Simulation summary

Zn7In5N8 (P3m1) was studied in r2SCANh, where its formation energy equals -0.01 eV per atom.

Within HSE06 hybrid DFT, Mg₆GeO₈ (Fm3̄m) is found to have a formation energy of -2.61 eV per atom.

Within r2SCAN meta-GGA, Pd2CuGa (P4/mmm) is found to have a formation energy of -0.48 eV per atom.

Within r2SCAN meta-GGA, Nb4W5 (Im-3m) is found to have a formation energy of -0.04 eV per atom.

Within r2SCAN+rVV10, HgCdBe₃Se₅ (P2₁) is found to have a formation energy of -0.72 eV per atom.

Experiment gives Li2O (cubic, Fm-3m) a formation enthalpy of -597.9 kJ/mol (298.15 K). lithium oxide (Li₂O) (P3̄1m) was studied in r2SCAN meta-GGA, where its formation energy equals -1.85 eV per atom.

Within r2SCAN meta-GGA, ordered Cs₀.₅K₀.₅Ca₃GeAs (P2/m) is found to have a formation energy of -0.84 eV per atom.

Within HSE06 hybrid DFT, KNb3Mo2O14 (R-3m) is found to have a formation energy of -2.35 eV per atom.

Within HSE06 hybrid DFT, Ti₃O₃N₂ (Immm) is found to have a formation energy of -2.31 eV per atom.

Within r2SCAN meta-GGA, Lu₂MnCo₅B₂ (P4/mbm) is found to have a formation energy of -0.32 eV per atom.

Within r2SCAN meta-GGA, ordered K₀.₅Na₀.₅Ta₀.₅Nb₀.₅O₃ (P4₂mc) is found to have a formation energy of -2.82 eV per atom.

Within HSE06+D3, BaIn₂SiSe₆ (I422) is found to have a formation energy of -0.94 eV per atom.

Within r2SCAN+rVV10, ZnGe2P2 (I41/amd) is found to have a formation energy of -0.17 eV per atom.

Experiment gives Pt3Al (P4/mbm) a formation enthalpy of -280 kJ/mol (quoted from the de Boer 1988 and Pretorius 1991 compilations). D0c Pt₃Al was studied in r2SCAN meta-GGA, where its formation energy equals -0.73 eV per atom.

Ta (Pm-3n) was studied in r2SCAN meta-GGA, where its formation energy equals 0.02 eV per atom.

Within r2SCAN meta-GGA, SrCu₃Al₂ (Pnma) is found to have a formation energy of -0.27 eV per atom.

Sc₁₇HfZr₇Al₁₅C₃₂ (Cm) was studied in r2SCAN meta-GGA, where its formation energy equals -0.66 eV per atom.

KDySe₂ (R3̄m) was studied in HSE06 hybrid DFT, where its formation energy equals -1.97 eV per atom.

Within r2SCAN+U, Bi₄W₂TeO₁₅ (C2/c) is found to have a formation energy of -1.71 eV per atom.

Measurements on HfNi (Cmcm) find a formation enthalpy of -96.7 kJ/mol (by direct synthesis calorimetry). Within r2SCAN meta-GGA, HfNi (Pmma) is found to have a formation energy of -0.43 eV per atom.

MnPdSb₄ (P2/m) was studied in r2SCAN meta-GGA, where its formation energy equals -0.22 eV per atom.

Ba3Ti2O6(O2) (C2/m) was studied in r2SCAN+U+rVV10, where its formation energy equals -3.10 eV per atom.

Ba₂WO₂N₂ (P2₁/c) was studied in r2SCAN meta-GGA, where its formation energy equals -1.98 eV per atom.

Ti3CuSi3 (Cmcm) was studied in r2SCAN meta-GGA, where its formation energy equals -0.68 eV per atom.